Calculated properties

HSE06 run on MgCN2 in R-3m, ε_biax = +2% in the (11-20) plane, all other strains zero finished: calculated direct gap Eg,dir = 5.864 eV
HSEsol run on Sc2ZnAl in P4/mmm finished: elastic Debye temperature θD = 465.2 K
r2SCAN run on Fe5Pb in P-3m1 finished: magnetic moment = 2.23 μB/atom
PBEsol run on cesium calcium cadmium antimonide (Cs2CaCdSb2) in P-4m2 (remark: doubtful) finished: static dielectric constant ε0 = 13.3
rev-vdW-DF2 run on tetragonal ZrOS in P4/nmm finished: mean atomic volume = 13.8 Å3/atom [experimental value: ZrOS (P213): volume 15.40 Å³/atom (diffraction)]
rVV10 run on C6Br4O6Ru2 in C2/m finished: lowest Γ-point phonon frequency excluding acoustic modes (imaginary reported as negative) = 30.72 cm-1
LDA run on ordered Si1.5Ge0.5C in I-4m2, under biaxial strain of -3% in the (100) plane finished: electronic DOS in a window of about ±0.2 eV centered on the Fermi energy = 0.138 states/eV per atom
WC run on CaB2ZrS3O3 in P1 finished: ΔHf = -2.15 eV per atom
SOGGA run on ScHfMo4 in F-43m finished: mean atomic volume = 17.5 Å3/atom
PBEsol run on Cs2NaSbSe4 in I-42m finished: ΔHf = -0.81 eV per atom
PBEsol run on Cd2ZnTe3 in P3m1, -0.5% biaxial strain in the (0001) plane (remark: without LO-TO splitting) finished: top zone-centre optical mode = 181 cm-1
PBEsol run on barium yttrium gold telluride (BaYAuTe3) in P21/m (remark: without LO-TO splitting) finished: top zone-centre optical mode = 179 cm-1